First-principles data

In experiments on unstrained Si3N4 (P63/m), the volume is 10.39 Å³/atom (150 K, diffraction). With PBE, we obtain for willemite-II Si3N4 [I-43d] (+1.5% biaxial strain in the (111) plane) a volume per atom of 10 Å³ per atom.
Calculations on SrMn2SbBi [No. 156] with LDA yield a volume per atom of 25 Å³ per atom.
In the lab, Cu2MgSiS4 (Pmn21) shows a volume of 18.83 Å³/atom (293 K, diffraction). With LDA, we obtain for Cu2MgSiS4 [No. 31] a volume per atom of 18 Å³ per atom.
With PBEsol, we obtain for ZrTa3Si4 [Pmm2] (at 4.5 GPa) a volume per atom of 16 Å³ per atom.
With MS2, we obtain for tantalum phosphide [No. 225] a volume per atom of 16 Å³ per atom.
Calculations on ZnMg3F8 [No. 71] with PBE yield a volume per atom of 12 Å³ per atom.
With GFN1-xTB (tight binding), we obtain for WNbS4 [No. 8] (-2.4% biaxial strain in the (100) plane) a volume per atom of 16 Å³ per atom.
With PBE+U, we obtain for PZT 50/50 [No. 225] a volume per atom of 14 Å³ per atom.
With PBEsol, we obtain for CdCaS2O8 [No. 38] a volume per atom of 12 Å³ per atom.
With rev-vdW-DF2, we obtain for SnSi2O6 [C222] (at 4 GPa) a volume per atom of 15 Å³ per atom.
When unstrained Bi2LuO4Cl (P4/mmm) is measured, the volume is 16.18 Å³/atom (diffraction). With PBE, we obtain for Bi2LuO4Cl [No. 123] (-1% biaxial strain in the (001) plane) a volume per atom of 17 Å³ per atom.
With MACE-MPA-0 (machine-learned potential), we obtain for Nb2ZrMoO8 [Pmm2] (-3% uniaxial strain along [010]) a volume per atom of 11 Å³ per atom.